First-principles data

Crystal  Symmetry  System  experiment  Theory  Remark  Result
tetragonal O<sub>6</sub>Pb<sub>2</sub>SnTi  P4/mmm  -  -  DFT (r2SCAN)  doubtful  electron effective mass m* 0.77 m0
monoclinic CuGaO<sub>8</sub>W<sub>2</sub>  C2/c  -2% isotropic strain within the (100) plane  -  DFT (r2SCAN)  -  d<sub>max</sub> from W to its first coordination shell 2.169 Å; out-of-plane strain normal to (100) 2.061 %
monoclinic ordered Sn<sub>0.25</sub>Ge<sub>0.125</sub>Si<sub>0.625</sub>  Cm  -  -  DFT-PBEsol  -  heat of formation 0.14 eV atom⁻¹
trigonal AlCu  P3m1  cell parameters taken from AgAl  unstrained AlCu (body-centered orthorhombic): band gap = 0 eV (metallic, no gap)  DFT-PBE  -  theoretical energy gap 0.00 eV
tetragonal AgGaRe<sub>2</sub>  P4/mmm  -  -  DFT-PBEsol  -  theoretical energy gap 0.00 eV
scheelite SrWO4  I41/a  +1.2% uniaxial strain along [001]  -  PET-MAD-S 1.6 (machine-learned potential)  -  V/N 14.7 Å³ per atom
HfNbZr2O8  I-42m  -  -  DFT-PBEsol  -  V/N 10.9 Å³ per atom
tetragonal BePb<sub>4</sub>SSe<sub>4</sub>  I4mm  -  -  DFT-PBE  -  V/N 27.9 Å³ per atom
GaTe  -  ultrathin sheet, ε<sub>biax</sub> = +1% in plane  -  DFT-PBEsol  -  hole conductivity effective mass (directional harmonic mean) 0.321 m0; strain energy per atom 1.121 meV per atom; average in-plane stress (tensile positive) 0.542 N/m
trigonal Al<sub>2</sub>GaSb<sub>3</sub>  P3m1  +2.4% isotropic strain within the (10-10) plane  -  HSE03  -  theoretical E<sub>g</sub>^dir 0.833 eV
Li3Ru3PdO8  R-3m  on the lattice of Li3Fe3PdO8  -  SCAN  doubtful: the run may have ended in a false, metastable or unconverged electronic or spin state  average DOS within approximately ±0.4 eV of the Fermi level 0.645 states/eV per atom; largest atomic spin magnetic moment 0.000 μB
monoclinic ordered Sn<sub>0.25</sub>Ge<sub>0.25</sub>Si<sub>0.5</sub>O<sub>2</sub>  P2/m  +1% uniaxial deformation along [010]  -  DFT-PBE  -  low-frequency dielectric constant 13.5
InGa3Al2N6  Cm  +2% biaxial strain in the (001) plane  -  PET-OMAD-S (machine-learned potential)  -  strain energy per atom 10.59 meV per atom; average in-plane normal stress (+ tensile, − compressive) 7.054 GPa
cubic FeH<sub>6</sub>MgSr  F-43m  -  -  GW (G₀W₀@PBE)  -  theoretical energy gap 2.45 eV
CoB2SnO6  R-3  -  saturation moment per atom = 0.213 μB (powder, in a saturating field, 1.8 K, saturation magnetization in fields up to 14 T)  DFT (r2SCAN)  -  magnetic moment per atom 0.30 μB/atom
Al8P2As3Sb3  P3m1  -2.4% uniaxial strain along [0001]  -  DFT-PBE  doubtful: the gap is so narrow that the bands may be crossed or inverted  theoretical E<sub>g</sub>^dir 0.040 eV
tetragonal ordered CoGa<sub>0.5</sub>Al<sub>0.5</sub>  P4/mmm  -  -  DFT-PBE  -  V/N 11.8 Å³ per atom
tetragonal Fe<sub>6</sub>NiPt  P4/mmm  +0.75% uniaxial deformation along [110]  -  DFT-PBEsol  -  mean strain normal to the load axis -0.317 %
monoclinic Nb<sub>2</sub>PtS<sub>10</sub>Sn<sub>2</sub>  Cm  shear strain of +3% between the [001] and [010] directions  -  PBE+D3(BJ)  doubtful: the gap is so narrow that the bands may be crossed or inverted  theoretical energy gap 0.13 eV
orthorhombic AgMo  Cmmm  -2.4% (100) biaxial strain, out-of-plane dimension fixed  -  DFT (r2SCAN)  -  average DOS within approximately ±0.2 eV of the Fermi level 0.616 states/eV per atom; average Fermi velocity 6.289 10⁵ m/s; strain energy per atom 23.30 meV per atom; average in-plane normal stress (+ tensile, − compressive) -10.01 GPa
tetragonal Ag<sub>3</sub>CoCu<sub>2</sub>  P4mm  pressurized to 1.5 GPa  -  DFT-PBE  -  lattice parameter a 2.795 Å; lattice parameter c 11.19 Å; crystallographic density D<sub>x</sub> 9.686 g/cm^3; nearest-neighbor distance averaged over all atoms 2.622 Å
tetragonal HfPPtSi  P4/nmm  -  -  MACE-MPA-0 (machine-learned potential)  -  lowest ω<sub>opt</sub>(Γ) (< 0 if imaginary) -85.60 1/cm
trigonal O<sub>6</sub>TiZr<sub>2</sub>  P-3m1  -  -  DFT (r2SCAN)  -  heat of formation -3.51 eV atom⁻¹
NbSn2Se6  C2/m  -  -  DFT (LDA)  doubtful: it includes the strain energy of another functional's geometry  heat of formation -0.46 eV atom⁻¹